DFT results

Task: estimate the HSE06 result for BaCaSi [Pnma].
Answer: calculated least direct gap 0.66 eV

Q: What does r2SCAN give for the (101) facet of SnInRh [I4/mmm]?
A: The work function is 4.34 eV.

Task: estimate the r2SCAN result for the (001) surface of RaNiSi [Pnma] (no spin).
Answer: work function 1.98 eV

Q: What does RPBE give for spinel Rh₂MgO₄ (compare: mixture)?
A: The volume in RPBE is 11.75 Å³ per atom and the formation energy in RPBE is -1.114 eV per atom.
In the lab, it shows a volume of 11.08 Å³/atom (diffraction).

Q: What does PBEsol give for ⅓ Br + ⅓ Cl + ⅓ NC on Si(111) at +2% strain (remark: counted from the hydrogen-terminated face)?
A: The added surface stress is -0.183 N/m.

Q: What does r2SCAN give for the (210) facet of InAuBa [Pnma]?
A: The work function is 2.80 eV.

Task: estimate the a search for surface states (r2SCAN+rVV10) result for La₃AsS₃ [C2].
Answer: calculated part of the gap that surface states fill 0.00 eV, calculated reach of filled surface states into the gap 0.00 eV and calculated reach of empty surface states into the gap 0.00 eV

Task: estimate the VASP (PBEsol with hybrid band edges) result for c-GaN with 10^16 cm⁻³ of Mg incorporated during growth (1000 °C, anion share 1, 10^−1 bar hydrogen) and a subsequent anneal at 800 °C (remark: hydrogen from H2 or its compound with the anion, whichever gives it the lower chemical potential).
Answer: acceptor level 0.127 eV

Q: What does r2SCAN give for Sn2SF2 [P-3m1]?
A: The magnetic moment is 0.00 μB/atom.

Q: What does r2SCAN give for TiLaCsO₄ [Pnma]?
A: The electronic permittivity by r2SCAN is 3.99.

Q: What does Quantum ESPRESSO (PBE, charged gate) give for H|Ge1Si1|Cl at −1% strain with 20×10¹² holes per cm²?
A: The Stark shift of the gap is 17 meV and the capacitance-equivalent thickness is 1.67 nm.

Q: What does r2SCAN give for RuCo₂Zr₃Sb₃ [I4̄m2]?
A: The density is 8.14 g/cm³, the energy above competing phases is 41 meV/atom, the cohesive energy is 5.21 eV/atom and the states at Fermi level is 0.83 per eV per atom.

Q: What does r2SCAN give for Be₄LaKN₄ [P4/nbm]?
A: The volume is 12.6 Å³/atom.

Q: What does r2SCAN+rVV10 give for ReTeSe [F4̄3m]?
A: The magnetic moment is 0.00 μB/atom.

Q: What does r2SCAN give for LuKO₂ [R3̄m]?
A: The static permittivity that screens a point charge is 12.9.

Q: What does r2SCAN give for Pb₃Ba₂CsF₁₁ [Cm]?
A: The calculated least direct gap is 4.95 eV.

Task: estimate the r2SCAN result for Pd₂BaGe [Pmmn].
Answer: magnetic moment 0.00 μB/atom

Q: What does HSE06 give for TaLiN₂ [I4₁/amd]?
A: The calculated least direct gap is 1.15 eV.

Task: estimate the DD-r2SCANH with spin-orbit coupling result for betaII-ZnLi₂SiO₄.
Answer: excess of the least direct gap over the band gap by DD-r2SCANH 0.04 eV

Task: estimate the HSE06 result for AlInCu₂O₄ [C2/c].
Answer: calculated least direct gap 2.54 eV

Q: What does HSE06 give for spinel CdAl2S4 [Fd-3m]?
A: The calculated band gap is 3.54 eV.
As measured, CdAl2S4 (tetragonal, I-4) has a band gap of 4.2 eV (approximate).

Q: What does VASP (PBE, half hole) give for the F-Si-CH₂-Si(O)-NH₂ dimer structure at a strain of −1%?
A: The O 1s shift is -1.48 eV, the N 1s shift is 0.17 eV, the Si 2p shift of the left atom is 1.46 eV and the Si 2p shift of the right atom is 1.31 eV.

Task: estimate the DFT code (PBEsol) result for HfO2: monoclinic HfO2 with 1 Ag, 2 N and 1 H added, and 3 O removed, structure 01d19d.
Answer: energy from the start -0.57 eV

Task: estimate the r2SCAN+rVV10 result for CdBiO₂Cl [Cmcm].
Answer: holes' distance to the next band at their edge 0.28 eV, electrons' least distance to the next band, among the states near their edge 1.02 eV and holes' least distance to the next band, among the states near their edge 0.21 eV

Task: estimate the r2SCAN+rVV10 result for LaNaPo₂ [Fd3̄m].
Answer: density 6.61 g/cm³, energy above competing phases -35 meV/atom and cohesive energy 3.94 eV/atom

Task: estimate the r2SCAN result for the (001) surface of ScVGe [I4/mmm].
Answer: surface energy 1.00 J/m2

Q: What does r2SCAN+rVV10 give for AgYSe₂ [P2₁2₁2₁]?
A: The volume is 24.5 Å³/atom.

Q: What does our DFT code (PBEsol) give for Si: the Si(001) surface with 1 B, 1 P and 3 H added, and 1 Si removed, structure 76a6ea?
A: The energy from the start is 0.12 eV.

Task: estimate the r2SCAN+rVV10 result for the (101̄1) facet of AgSrAs [P6₃/mmc].
Answer: surface energy 0.97 J/m2

Q: What does RPBE give for the (112) facet of Rh₂NdAs₂ [P4/nmm]?
A: The adsorption energy of CH3 by RPBE is 0.78 eV, the adsorption energy of C by RPBE is 2.59 eV and the adsorption energy of C less that of CH3 by RPBE is 1.81 eV.

Task: estimate the a Pourbaix diagram (r2SCAN, with tabulated energies of ions and oxides) result for Ga₇Pd₅ [R3̄m] (pH: 7).
Answer: driving force to decompose in water at pH 7 and 0 V 0.43 eV per atom, share of its atoms other than O and H that dissolve or leave as gas at pH 7 and 0 V 0.0 % and volume of the solids with oxygen that it turns into at pH 7 and 0 V, over its own 0.6

Task: estimate the r2SCAN+rVV10 result for TiLaSbO₆ [P312].
Answer: density 5.53 g/cm³ and cohesive energy 6.12 eV/atom